formula  space group  case  experiment  method  remark  theoretical energy gap [eV]
cubic perovskite barium tin oxide  -  at 2 GPa  BaSnO3 (perovskite, Pm-3m) at ambient pressure: band gap = 3.1 eV  DFT (r2SCAN)  doubtful: two programs disagree under PBEsol  1.7
cubic RhYbLiSb  F$\bar{4}$3m  -  -  hybrid DFT (HSE06)  4f levels left out  0.0
monoclinic Ni$_{4}$CuCo$_{3}$  Cm  -1.5% biaxial strain in the (001) plane  -  hybrid DFT (HSE06)  -  0.0
rhombohedral Al$_{4}$NiRh$_{2}$  R$\bar{3}$m  -  -  TM  -  0.0
tetragonal AlGaInAs$_{3}$  I4mm  -  -  hybrid DFT (HSE06)  -  0.0
chalcopyrite AGS  -  +0.8% biaxial strain in the (110) plane  unstrained AgGaS2 (I-42d): band gap = 2.7 eV (77 K, photoluminescence excitation)  RS-DDH  -  2.1
orthorhombic RbCsF$_{4}$  Cmmm  -  -  hybrid DFT (HSE06)  -  0.0
tetragonal niobium subnitride  I4$_{1}$/amd  -  Nb2N (phase not stated): band gap = 0 eV (a metal, no gap)  hybrid DFT (HSE06)  -  0.0
B2PAs  I-42d  +0.8% uniaxial strain along [001]  -  DD-RSH-CAM  -  1.9
orthorhombic ZrAu$_{3}$NaTe$_{4}$  Imm2  -  -  DFT (PBEsol)  -  0.3
LuScNb2Si2  Ima2  -  -  r2SCAN+SOC  -  0.0
Sr2Bi2Se7  Imma  -  -  hybrid DFT (HSE06)  -  0.0
tetragonal CoLaGe  P4/nmm  -1.5% biaxial strain in the (001) plane  -  DFT (PBEsol)  -  0.0
tetragonal Al$_{4}$NiLa$_{2}$Ge$_{2}$  I4/mmm  -  -  vdW-DF-cx  -  0.0
rhombohedral CaSiH$_{6}$  R$\bar{3}$  -  -  hybrid DFT (HSE06)  -  3.0
monoclinic ZnHgCd$_{2}$Te$_{4}$  Cm  -  -  WC  -  0.4
α-bismuth trioxide  P2$_{1}$/c  +2% uniaxial strain along [100], other dimensions held  unstrained Bi2O3 (α, monoclinic, P21/c): band gap = 2.8 eV  GW (G₀W₀@HSE06)  -  3.4
Sr6MoW3O18  R3  -  -  mBJ  -  3.9
alpha-TeO2  P41212  -  band gap = 3.58 eV (powder, 295 K, diffuse reflectance)  DFT (PBEsol)  -  2.8
rhombohedral ReTiS$_{3}$Se  R3m  -  -  r2SCAN+rVV10  -  0.0
tetragonal Ca$_{2}$Cs$_{2}$PAs  P4mm  -  -  hybrid DFT (HSE06)  -  2.3
hexagonal hafnium(IV) telluride  P6$_{3}$mc  -0.8% biaxial strain in the (0001) plane  -  mBEEF  -  0.0
monoclinic NbLi$_{3}$S$_{2}$Se$_{2}$  Cc  Cc order with 67% unlike pairs  -  hybrid DFT (HSE06)  doubtful: a label or description may not fit the structure that was computed  3.4
orthorhombic trichromium dicarbide  Cmcm  +1% biaxial strain in the (001) plane  unstrained Cr3C2 (Pnma): band gap = 0 eV (metallic, no gap)  HSE12  -  0.0
orthorhombic NiCrW  Imma  +2% biaxial strain in the (010) plane, other dimensions held  -  DFT (PBEsol)  -  0.0
Bi2SbS4  Imma  +2% uniaxial strain along [100]  -  hybrid DFT (HSE06)  -  0.0
trigonal Zn$_{4}$Hg$_{3}$CdSe$_{8}$  P3m1  -  -  CAM-B3LYP+SOC  -  2.9
tetragonal Cu$_{2}$AgPSe$_{4}$  I$\bar{4}$2m  -  -  hybrid DFT (HSE06)  -  1.4
In2B2PAs3  Cm  +1.5% biaxial strain in the (010) plane, other dimensions held  -  hybrid DFT (HSE06)  -  0.4
tetragonal AlFeGe  I4mm  -  -  hybrid DFT (HSE06)  -  0.0
CoPt2Ni5  I4/mmm  -  -  WC  -  0.0
monoclinic Sn$_{3}$TiSSe$_{7}$  Pm  -  -  DFT (LDA)  -  0.0